{"formula": "CdHg2Se3", "sg": "P3m1, #156", "xc": "DFT (r2SCAN)", "remark": "without LO-TO splitting", "maximum zone-center phonon frequency (no LO-TO splitting) [1/cm]": 183}
{"formula": "CsO", "sg": "Immm, #71", "xc": "DFT (LDA)", "remark": "without LO-TO splitting", "maximum zone-center phonon frequency (no LO-TO splitting) [1/cm]": 856, "measured": "highest zone-centre phonon 742.5 cm⁻¹ (powder, Raman)"}
{"formula": "GeSe", "case": "sheet", "xc": "PET-OMat-S (machine-learned potential)", "remark": "without LO-TO splitting", "maximum zone-center phonon frequency (no LO-TO splitting) [1/cm]": 232}
{"formula": "Co2PtPd3Ni6", "sg": "Pmm2", "xc": "MACE-MPA-0 (machine-learned potential)", "remark": "without LO-TO splitting", "maximum zone-center phonon frequency (no LO-TO splitting) [1/cm]": 243}
{"formula": "InBAl4N6", "sg": "Cm, #8", "xc": "MACE-MPA-0 (machine-learned potential)", "remark": "without LO-TO splitting", "maximum zone-center phonon frequency (no LO-TO splitting) [1/cm]": 871}
{"formula": "rutile TiO2", "sg": "P4_2/mnm, #136", "xc": "DFT (r2SCAN)", "remark": "without LO-TO splitting", "maximum zone-center phonon frequency (no LO-TO splitting) [1/cm]": 811, "measured": "highest zone-centre phonon 826 cm⁻¹ (rutile, single crystal, B2g mode)"}
{"formula": "AlB2-type NbB2", "sg": "P6/mmm", "case": "+2% uniaxial strain along [0001], other dimensions held", "xc": "DFT-PBEsol", "remark": "without LO-TO splitting", "maximum zone-center phonon frequency (no LO-TO splitting) [1/cm]": 808}
{"formula": "In2GaAlSb4", "sg": "Pm, #6", "xc": "PET-OMAD-S (machine-learned potential)", "remark": "without LO-TO splitting", "maximum zone-center phonon frequency (no LO-TO splitting) [1/cm]": 298}